DFT results

compound, symmetry, case, functional, result, experiment
Cu2ScAlO4, P2/m, "point defect Cd_Cu (4-fold site), Cd doping level: 12.5%", PBEsol, "unit-cell edge length a 5.280 angstrom; b-axis length 3.017 angstrom; c-axis length 6.035 angstrom; ⟨dNN⟩ (dopant site, 2-fold coordination) 2.111 angstrom; relative change in volume per atom 1.751 %", -
CoNiGeSi3, R3m, "point defect Al_Ni, 1 out of 4", PBE, "unit-cell edge length a 3.917 angstrom; c-axis length 19.26 angstrom; ⟨dNN⟩ (dopant site, 8-fold coordination) 2.542 angstrom; relative change in volume per atom 3.976 %", -
CsKHI, P4mm, "Se substituting for I, 1 in 8", LDA, "unit-cell edge length a 4.527 angstrom; c-axis length 7.411 angstrom; ⟨dNN⟩ (dopant site, 6-fold coordination) 3.217 angstrom; relative change in volume per atom -2.187 %", -
Cs2MnTe2, C2/c, -, r2SCAN, unit-cell edge length a 10.75 angstrom; b-axis length 15.41 angstrom; c-axis length 7.162 angstrom, -
trigonal lithium niobate, -, "point defect Hf_Nb, 1 out of 8", PBEsol, "unit-cell edge length a 5.147 angstrom; c-axis length 13.88 angstrom; ⟨dNN⟩ (dopant site, 6-fold coordination) 2.062 angstrom; relative change in volume per atom 0.989 %", -
W2Se3Te, C2/m, -, PBE+D3(BJ), unit-cell edge length a 26.75 angstrom; b-axis length 3.336 angstrom; c-axis length 5.762 angstrom; density 9.655 g cm⁻³; average nearest-neighbour interatomic distance 2.566 angstrom; β angle of the conventional unit cell 101.5 °, -
GaAl3B2P6, Cm, "point defect Ni_Al (site 2 of 3), 1 out of 9", PBE, "unit-cell edge length a 13.60 angstrom; b-axis length 3.546 angstrom; c-axis length 8.813 angstrom; ⟨dNN⟩ (dopant site, 4-fold coordination) 2.192 angstrom; relative change in volume per atom -2.039 %", -
SnSi6C7, R3m, "point defect P_C (site 4 of 7), P doping level: 14.3%", PBEsol, "unit-cell edge length a 3.196 angstrom; c-axis length 56.80 angstrom; ⟨dNN⟩ (dopant site, 4-fold coordination) 2.211 angstrom; relative change in volume per atom 7.781 %", -
tetragonal YOCl, P4/nmm, -, r2SCAN, unit-cell edge length a 3.892 angstrom; c-axis length 6.695 angstrom, "a = 3.903, c = 6.597 Å (PbFCl type)"
ScAlN2, P4/mmm, -, PBEsol, unit-cell edge length a 3.037 angstrom; c-axis length 4.315 angstrom, -
TiMoN, Imma, -, PBEsol, unit-cell edge length a 4.140 angstrom; b-axis length 4.252 angstrom; c-axis length 8.030 angstrom; density 7.417 g cm⁻³; average nearest-neighbour interatomic distance 2.021 angstrom; closest atom–atom distance 1.987 angstrom, -
TiFe, -, "slab model of the (110) surface, film thickness ~8 Å", PBEsol, unit-cell edge length a 2.917 angstrom; b-axis length 4.125 angstrom; average nearest-neighbour interatomic distance 2.456 angstrom; thickness between the outermost atoms 6.208 angstrom, -
ZrSnS4, P3m1, -, r2SCAN+D3(BJ), unit-cell edge length a 3.665 angstrom; c-axis length 11.85 angstrom, -
HZO (HfZrO4), P2_1/m, -, PBEsol, unit-cell edge length a 6.286 angstrom; b-axis length 3.576 angstrom; c-axis length 6.288 angstrom, -
monoclinic cobalt monogermanide, -, -, PBEsol, unit-cell edge length a 11.54 angstrom; b-axis length 3.720 angstrom; c-axis length 4.872 angstrom; density 8.472 g cm⁻³; average nearest-neighbour interatomic distance 2.370 angstrom; β angle of the conventional unit cell 99.67 °, "a = 11.65, b = 3.807, c = 4.945 Å (on the paper's own axes), density = 8.24 g/cm³ (Ni3Sn4 type, pycnometric)"
HfZrCSe, R3m, -2.4% biaxial strain in the (0001) plane, PBEsol, unit-cell edge length a 3.352 angstrom; c-axis length 19.04 angstrom, -
Zn4SSeTe2, P3m1, "B substituting for Zn (next to 1 S and 3 Te), 1 in 16", PBE, "unit-cell edge length a 4.154 angstrom; c-axis length 13.43 angstrom; ⟨dNN⟩ (dopant site, 4-fold coordination) 2.262 angstrom; relative change in volume per atom -1.650 %", -
gallium telluride (GaTe), -, ultrathin sheet, PBE, unit-cell edge length a 4.135 angstrom; b-axis length 7.156 angstrom; average nearest-neighbour interatomic distance 2.587 angstrom; thickness between the outermost atoms 5.017 angstrom; Te–neighbour distance averaged over the 3 closest atoms 2.705 angstrom, -
SnGeSe4, P2/m, +1.5% biaxial strain in the (100) plane (hexagonal {0001}), PBE+D3(BJ), unit-cell edge length a 5.779 angstrom; b-axis length 3.778 angstrom; c-axis length 6.564 angstrom, -
AgHF2, R-3m, -, PBE, unit-cell edge length a 3.847 angstrom; c-axis length 14.04 angstrom, -
Pb4SSe2Te, Pmmm, -, r2SCAN, unit-cell edge length a 4.386 angstrom; b-axis length 6.251 angstrom; c-axis length 8.791 angstrom, -
Li3In, Fm-3m, -, PBE, unit-cell edge length a 6.646 angstrom; density 3.070 g cm⁻³; average nearest-neighbour interatomic distance 2.878 angstrom; closest atom–atom distance 2.878 angstrom, -
layered Li2MnO3, C2/m, "point defect F_O (site 2 of 2), 1 out of 18", r2SCAN, "unit-cell edge length a 4.974 angstrom; b-axis length 8.489 angstrom; c-axis length 5.039 angstrom; ⟨dNN⟩ (dopant site, 6-fold coordination) 2.113 angstrom; relative change in volume per atom 1.606 %", -
KInSn, F-43m, "point defect Hg_In, 1 out of 8", PBEsol, "unit-cell edge length a 7.276 angstrom; ⟨dNN⟩ (dopant site, 4-fold coordination) 3.143 angstrom; relative change in volume per atom 0.391 %", -